{"compound": "fcc Ni", "method": "r2SCAN", "remark": "metallic, and in good metals electrons carry most of the heat", "PBEsol Wiedemann-Franz electronic thermal conductivity κ_el at 300 K [W m⁻¹ K⁻¹]": 430, "K/μ": 2.01, "longitudinal sound velocity v_L [km s⁻¹]": 6.29, "transverse wave speed c_T [km s⁻¹]": 3.44, "average sound speed v_avg [km s⁻¹]": 3.83, "Debye temperature T_D [K]": 521, "minimum phonon thermal conductivity [W m⁻¹ K⁻¹]": 1.5, "observed": "longitudinal speed of sound 5810 m/s (fcc, 293 K), transverse speed of sound 3 km/s (isotropic), mean speed of sound 3.367 km/s (Debye average of CRC Handbook measured speeds), Debye temperature 450 K (calorimetric, low-temperature limit)"}
{"compound": "Sr2CaInO", "space_group": "P4/mmm, #123", "method": "r2SCAN+rVV10", "remark": "metallic, and in good metals electrons carry most of the heat", "r²SCAN Wiedemann-Franz electronic thermal conductivity κ_el at 300 K [W m⁻¹ K⁻¹]": 19, "K/μ": 1.44, "longitudinal sound velocity v_L [km s⁻¹]": 4.53, "transverse wave speed c_T [km s⁻¹]": 2.72, "average sound speed v_avg [km s⁻¹]": 3.01, "Debye temperature T_D [K]": 302, "minimum phonon thermal conductivity [W m⁻¹ K⁻¹]": 0.63}
{"compound": "Mg2ZrIn", "space_group": "P4/mmm, #123", "method": "r2SCAN", "remark": "metallic, and in good metals electrons carry most of the heat", "κ_e (Wiedemann–Franz, 300 K) [W m⁻¹ K⁻¹]": 43, "K/μ": 1.48, "longitudinal sound velocity v_L [km s⁻¹]": 5.21, "transverse wave speed c_T [km s⁻¹]": 3.10, "average sound speed v_avg [km s⁻¹]": 3.44, "Debye temperature T_D [K]": 368, "minimum phonon thermal conductivity [W m⁻¹ K⁻¹]": 0.82}
{"compound": "FeCo3", "space_group": "Fm-3m, #225", "method": "r2SCAN", "remark": "metallic, and in good metals electrons carry most of the heat", "PBEsol Wiedemann-Franz electronic thermal conductivity κ_el at 300 K [W m⁻¹ K⁻¹]": 200, "K/μ": 1.98, "longitudinal sound velocity v_L [km s⁻¹]": 6.28, "transverse wave speed c_T [km s⁻¹]": 3.45, "average sound speed v_avg [km s⁻¹]": 3.85, "Debye temperature T_D [K]": 512, "minimum phonon thermal conductivity [W m⁻¹ K⁻¹]": 1.5}
{"compound": "Zr2Ni4ZnAl", "space_group": "P-3m1, #164", "method": "r2SCAN", "remark": "metallic, and in good metals electrons carry most of the heat", "κ_e (Wiedemann–Franz, 300 K) [W m⁻¹ K⁻¹]": 29, "K/μ": 2.67, "longitudinal sound velocity v_L [km s⁻¹]": 5.69, "transverse wave speed c_T [km s⁻¹]": 2.85, "average sound speed v_avg [km s⁻¹]": 3.19, "Debye temperature T_D [K]": 391, "minimum phonon thermal conductivity [W m⁻¹ K⁻¹]": 1.1}
{"compound": "Mg2PtAg", "space_group": "Fm-3m, #225", "method": "r2SCAN", "remark": "metallic, and in good metals electrons carry most of the heat", "κ_e (Wiedemann–Franz, 300 K) [W m⁻¹ K⁻¹]": 160, "K/μ": 2.75, "longitudinal sound velocity v_L [km s⁻¹]": 4.12, "transverse wave speed c_T [km s⁻¹]": 2.04, "average sound speed v_avg [km s⁻¹]": 2.29, "Debye temperature T_D [K]": 267, "minimum phonon thermal conductivity [W m⁻¹ K⁻¹]": 0.70}
{"compound": "Nb5AlP2", "space_group": "I4/mcm, #140", "method": "r2SCAN", "remark": "metallic, and in good metals electrons carry most of the heat", "κ_e (Wiedemann–Franz, 300 K) [W m⁻¹ K⁻¹]": 22, "K/μ": 1.65, "longitudinal sound velocity v_L [km s⁻¹]": 6.95, "transverse wave speed c_T [km s⁻¹]": 4.02, "average sound speed v_avg [km s⁻¹]": 4.47, "Debye temperature T_D [K]": 527, "minimum phonon thermal conductivity [W m⁻¹ K⁻¹]": 1.3}
{"compound": "RuRh3", "space_group": "P4/mmm, #123", "method": "r2SCAN", "remark": "metallic, and in good metals electrons carry most of the heat", "κ_e (Wiedemann–Franz, 300 K) [W m⁻¹ K⁻¹]": 95, "K/μ": 1.66, "longitudinal sound velocity v_L [km s⁻¹]": 6.55, "transverse wave speed c_T [km s⁻¹]": 3.78, "average sound speed v_avg [km s⁻¹]": 4.20, "Debye temperature T_D [K]": 523, "minimum phonon thermal conductivity [W m⁻¹ K⁻¹]": 1.4, "observed": "Rh0.75Ru0.25 (alloy, Fm-3m): Debye temperature 396.9 K (calorimetric, from 1.4 to 4.2 K data, low-temperature specific heat)"}
{"compound": "IrSb", "space_group": "P63/mmc", "method": "r2SCAN", "remark": "metallic, and in good metals electrons carry most of the heat", "κ_e (Wiedemann–Franz, 300 K) [W m⁻¹ K⁻¹]": 32, "K/μ": 2.67, "longitudinal sound velocity v_L [km s⁻¹]": 4.48, "transverse wave speed c_T [km s⁻¹]": 2.24, "average sound speed v_avg [km s⁻¹]": 2.51, "Debye temperature T_D [K]": 278, "minimum phonon thermal conductivity [W m⁻¹ K⁻¹]": 0.69}
{"compound": "BiRe2O6", "space_group": "C2/c, #15", "method": "r2SCAN", "remark": "metallic, and in good metals electrons carry most of the heat", "PBEsol Wiedemann-Franz electronic thermal conductivity κ_el at 300 K [W m⁻¹ K⁻¹]": 19, "K/μ": 1.71, "longitudinal sound velocity v_L [km s⁻¹]": 5.31, "transverse wave speed c_T [km s⁻¹]": 3.04, "average sound speed v_avg [km s⁻¹]": 3.38, "Debye temperature T_D [K]": 437, "minimum phonon thermal conductivity [W m⁻¹ K⁻¹]": 1.2}
{"compound": "SrPdAu4", "space_group": "P-6m2", "method": "r2SCAN", "remark": "metallic, and in good metals electrons carry most of the heat", "κ_e (Wiedemann–Franz, 300 K) [W m⁻¹ K⁻¹]": 55, "K/μ": 2.95, "longitudinal sound velocity v_L [km s⁻¹]": 3.49, "transverse wave speed c_T [km s⁻¹]": 1.68, "average sound speed v_avg [km s⁻¹]": 1.89, "Debye temperature T_D [K]": 205, "minimum phonon thermal conductivity [W m⁻¹ K⁻¹]": 0.51}
{"compound": "Zr2V3Ir", "space_group": "R-3m, #166", "method": "r2SCAN", "remark": "metallic, and in good metals electrons carry most of the heat", "κ_e (Wiedemann–Franz, 300 K) [W m⁻¹ K⁻¹]": 38, "K/μ": 2.49, "longitudinal sound velocity v_L [km s⁻¹]": 5.71, "transverse wave speed c_T [km s⁻¹]": 2.92, "average sound speed v_avg [km s⁻¹]": 3.27, "Debye temperature T_D [K]": 382, "minimum phonon thermal conductivity [W m⁻¹ K⁻¹]": 0.99}
{"compound": "epsilon-Hf3N2", "method": "r2SCAN", "remark": "metallic, and in good metals electrons carry most of the heat", "κ_e (Wiedemann–Franz, 300 K) [W m⁻¹ K⁻¹]": 25, "K/μ": 1.47, "longitudinal sound velocity v_L [km s⁻¹]": 5.61, "transverse wave speed c_T [km s⁻¹]": 3.35, "average sound speed v_avg [km s⁻¹]": 3.71, "Debye temperature T_D [K]": 459, "minimum phonon thermal conductivity [W m⁻¹ K⁻¹]": 1.2}
{"compound": "Y2MgZn", "space_group": "P4/mmm", "method": "r2SCAN", "remark": "metallic, and in good metals electrons carry most of the heat", "κ_e (Wiedemann–Franz, 300 K) [W m⁻¹ K⁻¹]": 10, "K/μ": 1.65, "longitudinal sound velocity v_L [km s⁻¹]": 4.60, "transverse wave speed c_T [km s⁻¹]": 2.66, "average sound speed v_avg [km s⁻¹]": 2.96, "Debye temperature T_D [K]": 301, "minimum phonon thermal conductivity [W m⁻¹ K⁻¹]": 0.65}
{"compound": "Nb5Ni4P4", "space_group": "I4/m, #87", "method": "r2SCAN", "remark": "metallic, and in good metals electrons carry most of the heat", "κ_e (Wiedemann–Franz, 300 K) [W m⁻¹ K⁻¹]": 14, "K/μ": 1.92, "longitudinal sound velocity v_L [km s⁻¹]": 6.99, "transverse wave speed c_T [km s⁻¹]": 3.87, "average sound speed v_avg [km s⁻¹]": 4.32, "Debye temperature T_D [K]": 542, "minimum phonon thermal conductivity [W m⁻¹ K⁻¹]": 1.5}
{"compound": "TmPt2Sn", "space_group": "P63/mmc", "method": "r2SCAN", "remark": "metallic, and in good metals electrons carry most of the heat", "κ_e (Wiedemann–Franz, 300 K) [W m⁻¹ K⁻¹]": 44, "K/μ": 2.67, "longitudinal sound velocity v_L [km s⁻¹]": 3.94, "transverse wave speed c_T [km s⁻¹]": 1.97, "average sound speed v_avg [km s⁻¹]": 2.21, "Debye temperature T_D [K]": 244, "minimum phonon thermal conductivity [W m⁻¹ K⁻¹]": 0.60}
{"compound": "NiPdGe", "space_group": "P4/nmm, #129", "method": "r2SCAN", "remark": "metallic, and in good metals electrons carry most of the heat", "κ_e (Wiedemann–Franz, 300 K) [W m⁻¹ K⁻¹]": 63, "K/μ": 3.07, "longitudinal sound velocity v_L [km s⁻¹]": 5.10, "transverse wave speed c_T [km s⁻¹]": 2.43, "average sound speed v_avg [km s⁻¹]": 2.73, "Debye temperature T_D [K]": 342, "minimum phonon thermal conductivity [W m⁻¹ K⁻¹]": 0.98}
{"compound": "ScRu6P4", "space_group": "P-6m2, #187", "method": "r2SCAN", "remark": "metallic, and in good metals electrons carry most of the heat", "κ_e (Wiedemann–Franz, 300 K) [W m⁻¹ K⁻¹]": 15, "K/μ": 2.32, "longitudinal sound velocity v_L [km s⁻¹]": 6.84, "transverse wave speed c_T [km s⁻¹]": 3.58, "average sound speed v_avg [km s⁻¹]": 4.01, "Debye temperature T_D [K]": 499, "minimum phonon thermal conductivity [W m⁻¹ K⁻¹]": 1.4}
{"compound": "La2Zn7In", "space_group": "P-4m2, #115", "method": "r2SCAN", "remark": "metallic, and in good metals electrons carry most of the heat", "κ_e (Wiedemann–Franz, 300 K) [W m⁻¹ K⁻¹]": 20, "K/μ": 1.93, "longitudinal sound velocity v_L [km s⁻¹]": 4.23, "transverse wave speed c_T [km s⁻¹]": 2.34, "average sound speed v_avg [km s⁻¹]": 2.61, "Debye temperature T_D [K]": 285, "minimum phonon thermal conductivity [W m⁻¹ K⁻¹]": 0.67}
{"compound": "Sc2HfZnN", "space_group": "P4/mmm", "method": "r2SCAN", "remark": "metallic, and in good metals electrons carry most of the heat", "PBEsol Wiedemann-Franz electronic thermal conductivity κ_el at 300 K [W m⁻¹ K⁻¹]": 30, "K/μ": 1.30, "longitudinal sound velocity v_L [km s⁻¹]": 6.18, "transverse wave speed c_T [km s⁻¹]": 3.81, "average sound speed v_avg [km s⁻¹]": 4.20, "Debye temperature T_D [K]": 490, "minimum phonon thermal conductivity [W m⁻¹ K⁻¹]": 1.2}
{"compound": "SrNiGa3", "space_group": "I4mm, #107", "method": "r2SCAN", "remark": "metallic, and in good metals electrons carry most of the heat", "κ_e (Wiedemann–Franz, 300 K) [W m⁻¹ K⁻¹]": 39, "K/μ": 1.94, "longitudinal sound velocity v_L [km s⁻¹]": 4.44, "transverse wave speed c_T [km s⁻¹]": 2.45, "average sound speed v_avg [km s⁻¹]": 2.73, "Debye temperature T_D [K]": 304, "minimum phonon thermal conductivity [W m⁻¹ K⁻¹]": 0.73}
{"compound": "AgCu2InS4", "space_group": "I-42m, #121", "method": "r2SCAN", "remark": "metallic, and in good metals electrons carry most of the heat", "κ_e (Wiedemann–Franz, 300 K) [W m⁻¹ K⁻¹]": 19, "K/μ": 5.03, "longitudinal sound velocity v_L [km s⁻¹]": 4.43, "transverse wave speed c_T [km s⁻¹]": 1.76, "average sound speed v_avg [km s⁻¹]": 1.99, "Debye temperature T_D [K]": 216, "minimum phonon thermal conductivity [W m⁻¹ K⁻¹]": 0.59}
{"compound": "Sc3In", "space_group": "Pm-3m", "method": "r2SCAN", "remark": "metallic, and in good metals electrons carry most of the heat", "PBEsol Wiedemann-Franz electronic thermal conductivity κ_el at 300 K [W m⁻¹ K⁻¹]": 18, "K/μ": 1.51, "longitudinal sound velocity v_L [km s⁻¹]": 5.26, "transverse wave speed c_T [km s⁻¹]": 3.12, "average sound speed v_avg [km s⁻¹]": 3.46, "Debye temperature T_D [K]": 361, "minimum phonon thermal conductivity [W m⁻¹ K⁻¹]": 0.79, "observed": "Sc3In (P63/mmc): Debye temperature 343 K (from elastic constants, sound velocity)"}
{"compound": "TiCu3", "space_group": "Pmmn, #59", "method": "r2SCAN", "remark": "metallic, and in good metals electrons carry most of the heat", "κ_e (Wiedemann–Franz, 300 K) [W m⁻¹ K⁻¹]": 26, "K/μ": 2.74, "longitudinal sound velocity v_L [km s⁻¹]": 5.48, "transverse wave speed c_T [km s⁻¹]": 2.72, "average sound speed v_avg [km s⁻¹]": 3.05, "Debye temperature T_D [K]": 390, "minimum phonon thermal conductivity [W m⁻¹ K⁻¹]": 1.1}
{"compound": "Ca2Ni2Cu", "space_group": "Immm, #71", "method": "r2SCAN", "remark": "metallic, and in good metals electrons carry most of the heat", "κ_e (Wiedemann–Franz, 300 K) [W m⁻¹ K⁻¹]": 49, "K/μ": 2.13, "longitudinal sound velocity v_L [km s⁻¹]": 4.86, "transverse wave speed c_T [km s⁻¹]": 2.61, "average sound speed v_avg [km s⁻¹]": 2.92, "Debye temperature T_D [K]": 330, "minimum phonon thermal conductivity [W m⁻¹ K⁻¹]": 0.81}
{"compound": "LaAgIn5", "space_group": "P4/mmm, #123", "method": "r2SCAN", "remark": "metallic, and in good metals electrons carry most of the heat", "κ_e (Wiedemann–Franz, 300 K) [W m⁻¹ K⁻¹]": 33, "K/μ": 2.38, "longitudinal sound velocity v_L [km s⁻¹]": 3.41, "transverse wave speed c_T [km s⁻¹]": 1.77, "average sound speed v_avg [km s⁻¹]": 1.98, "Debye temperature T_D [K]": 199, "minimum phonon thermal conductivity [W m⁻¹ K⁻¹]": 0.44}
{"compound": "WMo", "space_group": "Cmmm", "method": "r2SCAN", "remark": "metallic, and in good metals electrons carry most of the heat", "κ_e (Wiedemann–Franz, 300 K) [W m⁻¹ K⁻¹]": 140, "K/μ": 2.06, "longitudinal sound velocity v_L [km s⁻¹]": 5.77, "transverse wave speed c_T [km s⁻¹]": 3.13, "average sound speed v_avg [km s⁻¹]": 3.49, "Debye temperature T_D [K]": 415, "minimum phonon thermal conductivity [W m⁻¹ K⁻¹]": 1.1}
{"compound": "Sc2GeN", "space_group": "P63/mmc", "method": "r2SCAN", "remark": "metallic, and in good metals electrons carry most of the heat", "κ_e (Wiedemann–Franz, 300 K) [W m⁻¹ K⁻¹]": 18, "K/μ": 1.48, "longitudinal sound velocity v_L [km s⁻¹]": 7.22, "transverse wave speed c_T [km s⁻¹]": 4.30, "average sound speed v_avg [km s⁻¹]": 4.76, "Debye temperature T_D [K]": 570, "minimum phonon thermal conductivity [W m⁻¹ K⁻¹]": 1.4}
{"compound": "Ba2SrIn", "space_group": "P4/mmm, #123", "method": "r2SCAN", "remark": "metallic, and in good metals electrons carry most of the heat", "PBEsol Wiedemann-Franz electronic thermal conductivity κ_el at 300 K [W m⁻¹ K⁻¹]": 11, "K/μ": 1.58, "longitudinal sound velocity v_L [km s⁻¹]": 2.59, "transverse wave speed c_T [km s⁻¹]": 1.51, "average sound speed v_avg [km s⁻¹]": 1.68, "Debye temperature T_D [K]": 135, "minimum phonon thermal conductivity [W m⁻¹ K⁻¹]": 0.23}
{"compound": "Cu2Si", "space_group": "Immm, #71", "method": "r2SCAN", "remark": "metallic, and in good metals electrons carry most of the heat", "κ_e (Wiedemann–Franz, 300 K) [W m⁻¹ K⁻¹]": 78, "K/μ": 2.94, "longitudinal sound velocity v_L [km s⁻¹]": 5.51, "transverse wave speed c_T [km s⁻¹]": 2.66, "average sound speed v_avg [km s⁻¹]": 2.99, "Debye temperature T_D [K]": 390, "minimum phonon thermal conductivity [W m⁻¹ K⁻¹]": 1.2}
{"compound": "YNi2P2", "space_group": "I4/mmm", "method": "r2SCAN", "remark": "metallic, and in good metals electrons carry most of the heat", "κ_e (Wiedemann–Franz, 300 K) [W m⁻¹ K⁻¹]": 41, "K/μ": 1.70, "longitudinal sound velocity v_L [km s⁻¹]": 6.59, "transverse wave speed c_T [km s⁻¹]": 3.79, "average sound speed v_avg [km s⁻¹]": 4.20, "Debye temperature T_D [K]": 520, "minimum phonon thermal conductivity [W m⁻¹ K⁻¹]": 1.4}
{"compound": "Zr5Ge3", "space_group": "P63/mcm", "method": "r2SCAN", "remark": "metallic, and in good metals electrons carry most of the heat", "κ_e (Wiedemann–Franz, 300 K) [W m⁻¹ K⁻¹]": 17, "K/μ": 1.61, "longitudinal sound velocity v_L [km s⁻¹]": 5.77, "transverse wave speed c_T [km s⁻¹]": 3.36, "average sound speed v_avg [km s⁻¹]": 3.73, "Debye temperature T_D [K]": 410, "minimum phonon thermal conductivity [W m⁻¹ K⁻¹]": 0.95}